| Formula | Symmetry | System | Theory | Remark | Result | experiment |
|---|---|---|---|---|---|---|
| As3 P1 | R3̄m, No. 166 | - | r2SCAN+D3(BJ) | - | volume 20.5 Å³/atom | - |
| lime (calcia) | - | (1 1 0) facet, 3.4 Å thick | PBE0@PBE | - | theoretical band gap 4.43 eV | bulk CaO (Fm-3m): band gap 7.0 eV |
| Ga2AlPAs2 | P3m1 | (11-20) surface, 6.0 Å film | PBE0@PBE | - | theoretical smallest direct gap 1.947 eV | - |
| Ga1 O6 Sc3 | R3̄, No. 148 | Pb on the Sc site (Pb_Sc) (site 1 of 2), 1 in every 12 substituted | DFT-PBE | - | substitution energy 7.67 eV | - |
| In3PAsSb | Imm2 | (100) surface, 6.5 Å film | DFT (LDA) | - | mean distance to the nearest neighbour 2.598 Å; distance between the film's outermost nuclei 5.109 Å; shortest distance between two atoms 2.526 Å | - |
| hcp zinc | - | (101̄1) facet, 8.3 Å thick | PBE+D4 | doubtful: it includes the strain energy of another functional's geometry | surface energy 0.99 J/m2 | Zn (P63/mmc): mean surface energy 0.83 J/m² (solid at melting point) |
| Mg1 O4 Sn3 | - | two-dimensional structure | DFT-PBE | doubtful | ionization energy 5.36 eV | - |
| O4 Ru1 W1 | Cmmm, No. 65 | P on the O site (P_O) (next to 2 Ru and 1 W), 12.5% P-doped | DFT-PBEsol | - | density of states within about 0.4 eV of the Fermi level 0.359 states/eV per atom | - |
| silver gallium telluride | I4̄2d, No. 122 | - | DFT-PBEsol | - | volume 29.8 Å³/atom | volume 29.51 Å³/atom (diffraction) |
| Nb2 Ru5 Ti3 | P2/m, No. 10 | - | DFT-r2SCAN | - | lattice constant a 6.933 Å; lattice constant b 3.098 Å; lattice constant c 6.972 Å; density 9.257 g/cm³; mean distance to the nearest neighbour 2.669 Å; β of the conventional cell 90.39 ° | - |
| Hg1 Y1 | Pm3̄m, No. 221 | (1 1 0) facet, 13.0 Å thick | DFT-r2SCAN | - | surface energy 0.99 J/m2 | - |
| SiO2 | - | (001) film, about 9 Å thick | PBEsol+D3(BJ) | - | electron affinity 4.12 eV | - |
| La3 O6 Y1 | P3m1, No. 156 | neutral La-site vacancy (V_La) (site 1 of 3), 40 atoms per supercell | vdW-DF2 | doubtful: the moment doesn't fit the electron count, so bands are partly filled on this k-mesh | net spin moment of the cell 1.607 μB; largest spin moment on one atom 0.200 μB | - |
| Al2 Ir1 | P4/mmm, No. 123 | - | PW91 | - | density of states within about 0.4 eV of the Fermi level 0.321 states/eV per atom | - |
| c-silicon | - | substitutional Sb dopant (Sb_Si), 1 in every 54 substituted | PET-MAD-S 1.6 (machine-learned potential) | - | substitution energy 0.64 eV | - |
| C2 Si1 W1 | P3m1, No. 156 | neutral C antisite on the Si site (C_Si) (site 1 of 2), 32 atoms per supercell | DFT-PBE | - | density of states within about 0.4 eV of the Fermi level 0.296 states/eV per atom | - |